Computed values

Calculations on Ti4RuHg (P4/mmm) with GGA-PBEsol yield a density ρ of 8.40 g/cm³, an energy above the convex hull of competing phases of 46 meV atom⁻¹ and an electronic DOS g(EF) of 0.71 per eV per atom.
With r²SCAN, we obtain for wadsleyite (magnesium orthosilicate) (#74) an atomic volume of 10 Å³ per atom. In the lab, it shows a volume of 9.61 Å³/atom (diffraction).
Calculations on KO3RbTe (#147) with r²SCAN yield a calculated energy gap of 3.9 eV.
With r2SCAN+rVV10, we obtain for Th2C (R-3m) a density ρ of 10.64 g/cm³, an energy above the convex hull of competing phases of 41 meV atom⁻¹, a cohesive energy of 7.02 eV per atom and an electronic DOS g(EF) of 0.74 per eV per atom.
Calculations on Se3TeZn4 (#215) with r2SCAN+rVV10 yield an atomic volume of 24 Å³ per atom.
With r2SCAN+rVV10, we obtain for Br5CsHg2 (#11) (nonmagnetic calculation) a density ρ of 5.75 g/cm³ and a cohesive energy of 2.16 eV per atom.
Calculations on orthorhombic magnesium germanium nitride with r²SCAN yield an atomic volume of 12 Å³ per atom.
With r²SCAN, we obtain for AsBGe2 (#122) a ΔEf of 0.0 eV per atom.
With r²SCAN, we obtain for Fe2Li3Mn4O12 (#2) a calculated energy gap of 0.2 eV.
With r²SCAN, we obtain for Mn3Pd5Sn2 (#166) a magnetization M of 0.9 μ_B/atom.
Calculations on Mg2Pd2Si (#15) with r²SCAN yield a magnetization M of 0.0 μ_B/atom.
With r2SCANh, we obtain for Bi8Cd16NbO48Sb7 (#146) a ΔEf of -1.4 eV per atom.